Within PET-OMat-S (machine-learned potential), rock-salt NaF [Fm-3m] (+0.75% biaxial strain in the (111) plane) is found to have a cell volume per atom of 13.1 Å³ per atom. Experiment gives unstrained NaF (Fm-3m) a volume of 12.44 Å³/atom (303 K, diffraction).
Within PET-OMAD-S+D3(BJ) (machine-learned potential), aluminum antimonide (AlSb) [F$\bar{4}$3m, no. 216] is found to have a cell volume per atom of 28.2 Å³ per atom. As measured, AlSb (F-43m) has a volume of 28.86 Å³/atom (diffraction).
Within revPBE, TaC [P63/mmc] (started as wurtzite) is found to have a cell volume per atom of 13.3 Å³ per atom. Measurements on TaC (Fm-3m) find a volume of 11.04 Å³/atom (diffraction).
cubic perovskite calcium zirconate (at 6 GPa) was studied in PET-OMAD-S (machine-learned potential), where its cell volume per atom equals 13.3 Å³ per atom. Experimentally, CaZrO3 (Pm-3m) at ambient pressure has a volume of 12.99 Å³/atom (diffraction).
Within LDA, tin monoxide (SnO) [Pmn2$_{1}$, no. 31] (-3% biaxial strain in the (010) plane) is found to have a cell volume per atom of 16.5 Å³ per atom. Experiment gives unstrained SnO (P4/nmm) a volume of 18.13 Å³/atom (296 K, diffraction).
cubic lanthanum scandate was studied in MACE-MPA-0+D3(BJ) (machine-learned potential), where its cell volume per atom equals 13.2 Å³ per atom. In the lab, LaScO3 (Pnma) shows a volume of 13.31 Å³/atom (diffraction).
Within PET-OMat-S (machine-learned potential), BaSb$_{2}$ [P2$_{1}$/m, no. 11] (+1.5% biaxial strain in the (001) plane) is found to have a cell volume per atom of 36.7 Å³ per atom.
Cd$_{2}$Zn$_{4}$S$_{3}$Te$_{3}$ [Cm, no. 8] (+2% biaxial strain in the (001) plane) was studied in MACE-MPA-0 (machine-learned potential), where its cell volume per atom equals 27.2 Å³ per atom.
Ba$_{2}$SrPbHf$_{4}$O$_{12}$ [I4/mmm, no. 139] (-2.4% uniaxial strain along [100]) was studied in PBE, where its cell volume per atom equals 14.4 Å³ per atom.
Within PBE, Heusler TiCo$_{2}$Sn [Fm$\bar{3}$m, no. 225] is found to have a cell volume per atom of 14.1 Å³ per atom. Experiment gives it a volume of 13.96 Å³/atom (diffraction).
Within PBE+D3(BJ), ScAlTe$_{3}$ [P3m1, no. 156] is found to have a cell volume per atom of 30.2 Å³ per atom.
LiFeSbO$_{4}$ [Pnma, no. 62] was studied in PBEsol (remark: not the ground state), where its cell volume per atom equals 11.8 Å³ per atom.
Rh2O3(II)-type indium oxide (-1.2% uniaxial strain along [001]) was studied in CHGNet 0.3.0+D3(BJ) (machine-learned potential), where its cell volume per atom equals 12.5 Å³ per atom. Experiment gives unstrained In2O3 (R-3c) a volume of 12.61 Å³/atom (diffraction).
kesterite Cu2ZnSnSe4 [I-4] (-1% biaxial strain in the (001) plane) was studied in PBEsol, where its cell volume per atom equals 22.9 Å³ per atom. When unstrained Cu2ZnSnSe4 (I-42m) is measured, the volume is 22.93 Å³/atom (diffraction).
Mg3Pb [P63/mmc] was studied in PET-OMat-S (machine-learned potential), where its cell volume per atom equals 24.1 Å³ per atom.
Within MACE-MPA-0 (machine-learned potential), HfZrTiN3 [P3m1] (-0.8% biaxial strain in the (0001) plane) is found to have a cell volume per atom of 11.1 Å³ per atom.
Within r2SCAN, tungsten dinitride (WN$_{2}$) [P$\bar{6}$m2, no. 187] (+2% uniaxial strain along [1-100]) is found to have a cell volume per atom of 9.6 Å³ per atom. When unstrained WN2 (R-3m) is measured, the volume is 13.18 Å³/atom (diffraction).
ordered Cd$_{0.2}$Zn$_{0.8}$S [R3m, no. 160] was studied in PBEsol, where its cell volume per atom equals 20.3 Å³ per atom.
ordered In$_{0.5}$Ga$_{0.5}$As$_{0.25}$P$_{0.75}$ [Imm2, no. 44] (at 0.5 GPa) was studied in r2SCAN, where its cell volume per atom equals 20.7 Å³ per atom.
Within r2SCAN, TaW$_{4}$Mo$_{3}$ [Cmmm, no. 65] (+1% uniaxial strain along [010]) is found to have a cell volume per atom of 16.2 Å³ per atom.
ordered In$_{0.25}$Ga$_{0.75}$Te$_{0.25}$Se$_{0.75}$ [P3m1, no. 156] (+1.5% biaxial strain in the (0001) plane) was studied in r²SCAN+rVV10, where its cell volume per atom equals 27.8 Å³ per atom.
Within PBE, RuNi2AgAl4 [R-3m] is found to have a cell volume per atom of 13.5 Å³ per atom.
Na$_{4}$IrO$_{4}$ [I4/m, no. 87] was studied in SevenNet-0 (machine-learned potential), where its cell volume per atom equals 14.2 Å³ per atom.
zinc-blende Si$_{0.5}$Ge$_{0.5}$ [F$\bar{4}$3m, no. 216] (-0.5% biaxial strain in the (001) plane) was studied in MACE-MPA-0 (machine-learned potential), where its cell volume per atom equals 21.6 Å³ per atom.